DFT results

compound  symmetry  system  theory  result  expt.
TiBaS3  P3m1  -  optB88-vdW  elastic tensor component C13 46.13 GPa; elastic tensor component C33 85.36 GPa; elastic tensor component C44 34.79 GPa  -
brucite MgH2O2  -  -  rev-vdW-DF2  elastic tensor component C13 13.86 GPa; elastic tensor component C33 71.04 GPa; elastic tensor component C44 29.01 GPa; Poisson's ratio νH in the Hill approximation 0.195  C13 = 12 GPa (brucite, trigonal, single crystal, 300 K, Brillouin scattering), C33 = 46.3 GPa (brucite, trigonal, single crystal, 300 K, Brillouin scattering), C44 = 21.7 GPa (brucite, trigonal, single crystal, 300 K, Brillouin scattering)
TaLi2AsO6  R-3  -  DFT (PBEsol)  elastic tensor component C13 128.7 GPa; elastic tensor component C33 306.9 GPa; elastic tensor component C44 140.3 GPa; Poisson's ratio νH in the Hill approximation 0.226; speed of sound (longitudinal, polycrystalline) 7.197 km s⁻¹; transverse acoustic velocity vT in polycrystalline form 4.284 km s⁻¹  -
L10 CuAu  -  -  DFT (PBEsol)  elastic tensor component C13 162.1 GPa; elastic tensor component C33 180.1 GPa; elastic tensor component C44 74.72 GPa; Poisson's ratio νH in the Hill approximation 0.397; speed of sound (longitudinal, polycrystalline) 3.812 km s⁻¹; transverse acoustic velocity vT in polycrystalline form 1.575 km s⁻¹  -
B3PAsSb  P3m1  -  DFT (PBEsol)  elastic tensor component C13 43.12 GPa; elastic tensor component C33 327.0 GPa; elastic tensor component C44 103.0 GPa; Poisson's ratio νH in the Hill approximation 0.165; estimated Vickers hardness (empirical correlation) 17.26 GPa; speed of sound (longitudinal, polycrystalline) 7.533 km s⁻¹  -
ZrTiPd2Sn2  P-4m2  -  DFT (PBEsol)  elastic tensor component C13 100.5 GPa; elastic tensor component C33 195.7 GPa; elastic tensor component C44 63.07 GPa; Poisson's ratio νH in the Hill approximation 0.312; speed of sound (longitudinal, polycrystalline) 5.066 km s⁻¹; transverse acoustic velocity vT in polycrystalline form 2.651 km s⁻¹  -
wurtzite MgO  P63mc  on the lattice of ZnO  DFT-LDA  elastic tensor component C13 95.46 GPa; elastic tensor component C33 194.8 GPa; elastic tensor component C44 49.84 GPa; Poisson's ratio νH in the Hill approximation 0.335; speed of sound (longitudinal, polycrystalline) 8.382 km s⁻¹; transverse acoustic velocity vT in polycrystalline form 4.179 km s⁻¹  unstrained MgO (Fm-3m): longitudinal speed of sound = 9.71 km/s (298 K); unstrained MgO (rock salt, Fm-3m): Poisson's ratio = 0.18 (293 K), transverse speed of sound = 6.05 km/s (polycrystal)
Sr2H2ClBr  P4mm  -  DFT (PBEsol)  elastic tensor component C13 29.65 GPa; elastic tensor component C33 45.60 GPa; elastic tensor component C44 25.69 GPa; Poisson's ratio νH in the Hill approximation 0.259; speed of sound (longitudinal, polycrystalline) 4.154 km s⁻¹; transverse acoustic velocity vT in polycrystalline form 2.370 km s⁻¹  -